Computed values

According to DFT-LDA, ordered In0.25Ga0.25Al0.5N (P3m1, no. 156) (remark: without LO-TO splitting) has a highest phonon wavenumber at q = 0 (without LO–TO splitting) of 801 cm^-1. According to PET-OMat-S (machine-learned potential), NbP (P-6m2) (on the lattice of MoP) (remark: without LO-TO splitting) has a highest phonon wavenumber at q = 0 (without LO–TO splitting) of 431 cm^-1. Experiment gives unstrained NbP (I41md) a highest zone-centre phonon of 391 cm⁻¹ (single crystal, Raman at room temperature). At the GGA-PBEsol level, ordered Mg0.5Zn0.5O (R-3m, no. 166) (remark: without LO-TO splitting) shows a highest phonon wavenumber at q = 0 (without LO–TO splitting) of 535 cm^-1. According to SevenNet-l3i5 (machine-learned potential), Pt3CoZr4Si4 (Pm, no. 6) (remark: without LO-TO splitting) has a highest phonon wavenumber at q = 0 (without LO–TO splitting) of 354 cm^-1. According to GFN1-xTB (tight binding), NbWMo2Se8 (P3m1) (remark: without LO-TO splitting) has a highest phonon wavenumber at q = 0 (without LO–TO splitting) of 300 cm^-1. At the GGA-PBEsol level, cesium silicofluoride (Fm-3m, no. 225) (uniaxially strained by +2% along [111]) (remark: without LO-TO splitting) shows a highest phonon wavenumber at q = 0 (without LO–TO splitting) of 703 cm^-1. Experiment gives unstrained Cs2SiF6 (Fm-3m) a highest zone-centre phonon of 723 cm⁻¹ (powder, infrared absorption in Nujol mull). According to PBE+D3, rock salt indium(II) telluride (pressurized to 4 GPa) (remark: without LO-TO splitting) has a highest phonon wavenumber at q = 0 (without LO–TO splitting) of 102 cm^-1. At the PET-OMat-S (machine-learned potential) level, matlockite-type SrFCl (P4/nmm) (remark: without LO-TO splitting) shows a highest phonon wavenumber at q = 0 (without LO–TO splitting) of 296 cm^-1.